Computed values

| Formula | Space group | Functional | Calculated band gap [eV] | expt. |
|---|---|---|---|---|
| Ac2O2Se | I4/mmm | r2SCAN+rVV10 | 3.09 | - |
| δ-AlK3F6 | - | HSE | 8.71 | - |
| K3Cu5Te4 | P-3m1 | HSE06+D3 | 1.06 | - |
| Y2TiO5(O2) | P-1 | r2SCAN+rVV10 | 1.66 | - |
| Ni6O5F2 | R-3m | HSE06+D3 | 4.82 | - |
| B3NO6 | C2 | HSE | 2.97 | - |
| Ag2CuPO4 | P-1 | r2SCAN+rVV10 | 0.00 | - |
| Y2BC2H | Pnma | HSE | 0.69 | - |
| MnAg2CO2F5 | P-1 | r2SCANh | 3.09 | - |
| MgCuLiSiS4 | I-4 | HSE | 3.71 | - |
| TiSbCO5 | C2/m | r2SCAN+U+rVV10 | 2.55 | - |
| Zn2PN3 | Cc | HSE | 4.06 | Zn2PN3 (Cmc21): band gap = 3.7 eV (powder, diffuse reflectance) |